Simulation summary

According to DFT-r2SCAN, emplectite BiCuS2 has a calculated smallest direct gap of 0.867 eV. Experiment gives it a band gap of 1.65 eV.
According to HSE06@PBE, SnPtS2Se2 in P2/m has a calculated smallest direct gap of 1.671 eV.
At the DFT-PBEsol level, a (001)-oriented surface of scheelite-type calcium molybdate (film thickness 5.8 Å) shows a calculated smallest direct gap of 3.592 eV. Measurements on bulk CaMoO4 (I41/a) find a band gap of 4.76 eV (single crystal, optical absorption edge).
According to DFT-PBEsol, a (010)-oriented surface of Al2AsN in Cm, #8 (film thickness 7.1 Å) has a calculated smallest direct gap of 0.536 eV.
According to PBE+D4, BiGaCS in R3m has a calculated smallest direct gap of 1.622 eV.
According to PBE0, an atomically thin sheet of Pt3S2Se4 in C2/m, #12 (1-layer) has a calculated smallest direct gap of 3.024 eV.
According to DFT (LDA), an atomically thin sheet of SnHfS4 in C2/m, #12 (3 ML) (remark: doubtful: the gap is so narrow that the bands may be crossed or inverted) has a calculated smallest direct gap of 0.671 eV.
At the DFT (LDA) level, a (010)-oriented surface of Ge2STe in Cm, #8 (film thickness 6.0 Å) shows a calculated smallest direct gap of 0.804 eV.
According to r2SCAN+D3(BJ), SnGeBi4Se8 in Cm, #8 has a calculated smallest direct gap of 0.180 eV.
At the optB88-vdW level, an atomically thin sheet of MoWTe4 in Pmmn, #59 (2 ML) shows a calculated smallest direct gap of 0.916 eV.
According to HSE06@PBE, the (010) surface of GeSi3 in Imm2 (19.2 Å film, hydrogen-capped) has a calculated smallest direct gap of 1.134 eV.
According to r2SCAN+D3(BJ), a (110)-oriented surface of Zn2SrN2 in P2/m, #10 (film thickness 10.2 Å) (remark: doubtful: the gap is so narrow that the bands may be crossed or inverted) has a calculated smallest direct gap of 0.044 eV. Measurements on bulk Zn2SrN2 (P-3m1) find a band gap of 1.6 eV (powder).
According to HSE06@PBE, a sheet of Ga8Se5S3 in Cm (1 layer) has a calculated smallest direct gap of 3.114 eV.
At the HSE06@PBE level, a (010)-oriented surface of tantala (Ta2O5) in Cmmm, #65 (film thickness 13.1 Å) shows a calculated smallest direct gap of 3.860 eV. Measurements on bulk Ta2O5 (Amm2) find a band gap of 4.0 eV (powder, diffuse reflectance).
According to HSE06@PBE, an atomically thin sheet of Pb4SSe2Te in Cm, #8 (2 ML) has a calculated smallest direct gap of 1.296 eV.
At the HSE06@PBE level, the (001) surface of wolframite InTaO4 in P2/c (10.3 Å film) shows a calculated smallest direct gap of 4.466 eV.
At the HSE06@PBE level, a (100)-oriented surface of hafnia (HfO2) in P4_2/nmc, #137 (film thickness 5.3 Å) shows a calculated smallest direct gap of 4.168 eV. When bulk HfO2 (phase not stated) is measured, the smallest direct gap is 5.9 eV.
At the DFT-PBE level, a (11-20)-oriented surface of HgCd2S2Te in P3m1, #156 (film thickness 4.3 Å) shows a calculated smallest direct gap of 2.014 eV.
According to GLLB-SC, Ga2InPAs2 in Imm2, #44 has a calculated smallest direct gap of 1.066 eV.
According to PBE0@PBE, a (11-20)-oriented surface of Al2GaPAs2 in P3m1, #156 (film thickness 5.9 Å) has a calculated smallest direct gap of 1.771 eV.
According to DFT-r2SCAN, a (110)-oriented surface of antifluorite dipotassium oxide in Fm-3m, #225 (film thickness 6.7 Å) has a calculated smallest direct gap of 1.420 eV.
According to PBEsol+D3(BJ), lithium magnesium nitride (LiMgN) in P4_2/mmc, #131 has a calculated smallest direct gap of 2.073 eV. Experiment gives LiMgN (alloy, Fm-3m) a band gap of 3.3 eV.
According to DFT-PBEsol, CsCNS in Pnma, #62 has a calculated smallest direct gap of 4.200 eV.
According to HSE06@PBE, a (100)-oriented surface of tetragonal thallium indium ditelluride in I4/mcm, #140 (film thickness 12.6 Å) has a calculated smallest direct gap of 1.306 eV.